DFT results

Task: estimate the DFT (r2SCAN) result for zinc-blende AlAs (space group F-43m).
Answer: cohesive energy 3.86 eV per atom
Experimentally, it has a cohesive energy of 178.1 kcal/mol (atomization energy per formula unit).

Q: What does PBEsol, Reuss's bound at 300 K, on the crystal relaxed again in that give for NaCl-type RbBr?
A: The bulk modulus is 12 GPa.
Experiment gives it a bulk modulus of 13 GPa (NaCl structure, 298 K, adiabatic).

Q: What does MS2 give for LiCa3OsO6 (space group #167)?
A: The spin moment of Os is 1.27 μB.
As measured, it has an ordered moment of 2.2 μB (for Os, neutron powder diffraction).

Task: estimate the rVV10 result for K2Si4O9 (space group #176).
Answer: calculated band gap 4.50 eV

Q: What does r2SCAN, harmonic give for cubic SrTiO3 (space group Pm-3m) (remark: without LO-TO splitting)?
A: The highest zone-center phonon is 536 cm⁻¹.
When it is measured, the highest zone-centre phonon is 546.1 cm⁻¹ (cubic perovskite, single crystal, 300 K, FTIR reflectivity).

Q: What does DFT (PBE) give for rock-salt VO?
A: The calculated band gap is 0.54 eV.

Q: What does SCAN, Reuss's bound, as under hydrostatic pressure give for LiN3 (space group #12)?
A: The bulk modulus is 36 GPa.
As measured, it has a bulk modulus of 19.1 GPa (equation of state).

Q: What does revPBE give for pyrite-type RuO2?
A: The elastic constant C33 is 442 GPa, the elastic constant C44 is 153 GPa and the elastic constant C66 is 153 GPa.
Experiment gives it a C44 of 144 GPa (Brillouin scattering).

Q: What does vdW-DF3-opt2 give for half-Heusler LuPtBi?
A: The volume is 24.3 Å³ per atom.

Task: estimate the vdW-DF3-opt2 result for hexagonal Laves phase CaMg2.
Answer: volume 27.6 Å³ per atom
Experimentally, it has a volume of 28.74 Å³/atom (293 K, diffraction).

Task: estimate the BLYP result for cubic SrF2 (space group Fm-3m).
Answer: longitudinal speed of sound 5.06 km/s, transverse speed of sound 2.76 km/s and Debye temperature 355 K
When it is measured, the longitudinal speed of sound is 5.228 km/s (260 K, Hill average of single-crystal elastic constants), the transverse speed of sound is 2.845 km/s (300 K, Hill average of single-crystal elastic constants) and the Debye temperature is 378 K (cubic, single crystal).

Task: estimate the revPBE+D3 result for NaInTe2 (space group #140).
Answer: lattice constant a 8.090 Å and lattice constant c 7.111 Å
In experiments on it, a = 8.33, c = 7.27 Å.